InSc3N4 (Cmmm) was studied in PET-OMAD-S (machine-learned potential), where its atomic volume equals 11.5 Å³/atom.

Within PET-OMat-S+D3(BJ) (machine-learned potential), In2GaSb3 (Cc) (+0.5% biaxial strain in the (010) plane) is found to have an atomic volume of 33.1 Å³/atom.

Within PBEsol, monoclinic LuAlTa₂O₈ (P2) is found to have an atomic volume of 11.2 Å³/atom.

Within r²SCAN, cubic Sr₂AlBiO₆ (Fm3̄m) is found to have an atomic volume of 12.6 Å³/atom.

cubic TiPtZn₂ (Fm3̄m) was studied in r²SCAN, where its atomic volume equals 14.3 Å³/atom.

Within PBE, monoclinic NbMo₃N₄ (C2/m) (+0.5% biaxial strain in the (010) plane) is found to have an atomic volume of 10.3 Å³/atom.

Within SevenNet-0 (machine-learned potential), tetragonal SrNiMnAs₂ (I4̄m2) is found to have an atomic volume of 19.2 Å³/atom.

Within PBE+D3, CsBa2PI2 (P-6m2) is found to have an atomic volume of 44.9 Å³/atom.

orthorhombic CoNi₂Si₆ (Immm) (+2% uniaxial strain along [010]) was studied in r²SCAN, where its atomic volume equals 12.8 Å³/atom.

beta-Sn3N4 (P63/m) (+1.5% uniaxial strain along [11-20]) was studied in MACE-MPA-0 (machine-learned potential), where its atomic volume equals 17.1 Å³/atom.

orthorhombic CuCdSn₂O₄ (Amm2) was studied in MACE-MPA-0 (machine-learned potential) (remark: doubtful: it relaxed to a cell whose proportions differ from the given one's by over 8%), where its atomic volume equals 18.5 Å³/atom.

Within rev-vdW-DF2, trigonal ScGe₂SbTe₅ (P3m1) (+0.8% uniaxial strain along [1-100]) is found to have an atomic volume of 29.3 Å³/atom.

tetragonal ZrSiN₂ (P4/mmm) was studied in PET-MAD-S 1.6 (machine-learned potential), where its atomic volume equals 11.3 Å³/atom.

trigonal Ga₄Te₂SeS (P3m1) (-1.2% biaxial strain in the (0001) plane) was studied in LDA, where its atomic volume equals 25.4 Å³/atom.

Within PBEsol, orthorhombic CaPbTi₂O₆ (Pmm2) is found to have an atomic volume of 12.6 Å³/atom.

hexagonal CaZrAg₂Pb₂ (P6̄2m) (at 2 GPa) was studied in r2SCAN+rVV10, where its atomic volume equals 22.8 Å³/atom.

rhombohedral Zn₅S₄Se (R3m) (at 12 GPa) was studied in Stillinger-Weber (force field), where its atomic volume equals 18.7 Å³/atom.

Within PBE, trigonal PbHgZnTe₃ (P3m1) is found to have an atomic volume of 37.6 Å³/atom.

trigonal In₃PAs₂ (P3m1) was studied in GFN1-xTB (tight binding), where its atomic volume equals 27.5 Å³/atom.

Experiment gives unstrained C (Fd-3m) a volume of 5.67 Å³/atom (303 K, diffraction). Within r²SCAN, diamond (C) (-0.5% biaxial strain in the (001) plane) is found to have an atomic volume of 5.6 Å³/atom.

Experiment gives unstrained K2NaAlF6 (Fm-3m) a volume of 13.36 Å³/atom (diffraction). elpasolite K₂NaAlF₆ (+1% biaxial strain in the (111) plane) was studied in PBE, where its atomic volume equals 14.4 Å³/atom.

Within PBE, Ge4S5Se2Te (Cm) is found to have an atomic volume of 22.9 Å³/atom.

Within PBE, tetragonal Ga₂Al₃P₅ (I4̄m2) (at 6 GPa) is found to have an atomic volume of 19.6 Å³/atom.

tetragonal In₃Sb₂As (I4̄m2) was studied in PET-OMAD-S (machine-learned potential), where its atomic volume equals 32.4 Å³/atom.